Simulation summary

## Al2 Cd1 Se4 (#111), at the lattice parameters of CuAl2Se4
GGA-PBEsol results
calculated smallest direct gap: 2.209 eV
measured: Al2 Cd1 Se4 (I-4): optical gap 2.95 eV (assuming a direct transition, at room temperature, by optical transmittance and reflectance, on a single crystal)

## Ba1 P2 Sr1 Zn1 (#36)
HSE results
calculated smallest direct gap: 1.487 eV
hole mass (harmonic mean over directions): 0.377 m_e